Benchmark for Er4I5 (C2/m)

Volume. Calculations give 33.06 Å³/atom with r2SCAN+rVV10. Experiment gives 34.12 Å³/atom (diffraction).